Calculated properties

Formula, Space group, Case, measured, Functional, Remark, Work function [eV]
(001)-oriented Ti2CN surface, Pmmn, 18.1 Å thick film, -, DFT-PBEsol, -, 3.9
VMoN2, P63/mmc, "(11-20) surface, 6.9 Å film", -, DFT-r2SCAN, -, 3.9
(001)-oriented epsilon-iron monosilicide surface, P2_13, 6.6 Å thick film, -, optB86b-vdW, doubtful, 4.8
MnSe, P63/mmc, "(10-10) surface, 6.5 Å film", -, DFT-PBE, not the ground state, 4.7
(001)-oriented cubic zirconium(III) nitride surface, -, 15.9 Å thick film, ZrN (Fm-3m): work function = 3.9 eV, DFT-PBEsol, -, 2.4
AgCuIn4, Cmme, "(110) surface, 7.0 Å film", -, DFT-PBEsol, -, 4.2
ZrTiN2, P4/mmm, "(110) surface, 6.6 Å film", -, DFT (LDA), -, 2.9
NiFe, -, "slab model of the (110) surface, thickness ≈ 9 Å, indexed as {100} in the underlying cubic cell, Ru substituted for the outermost Fe", -, DFT-PBEsol, -, 5.0
ThN, -, "(001) film, about 13 Å thick, with La for the outermost Th", -, DFT-PBEsol, -, 1.8
SnCuO2, P4mm, "sheet, 2 layers", -, DFT (LDA), doubtful, 5.6
(11-20)-oriented SnCdTe2 surface, R-3m, 6.5 Å thick film, -, DFT-PBEsol, -, 4.6
ReVS3Te, Pmn2_1, "two-dimensional crystal, 2 ML", -, SCAN, doubtful, 3.8
Nb, Im-3m, "(110) surface, 14.0 Å film", work function = 4.63 eV ((110) face), DFT-PBE, -, 4.5
VSe2 (vanadium(IV) selenide), -, "Nb_V center in a sheet, +1.5% in-plane biaxial strain, 25% Nb doping", -, RPBE, not the ground state; doubtful, 4.8
Al2Cu, -, "(001) film, about 13 Å thick ({111} on the underlying cubic axes)", -, optB86b-vdW, -, 4.3
Au2Al, -, "slab model of the (001) surface, with a thickness of about 9 Å", -, DFT-PBEsol, -, 4.8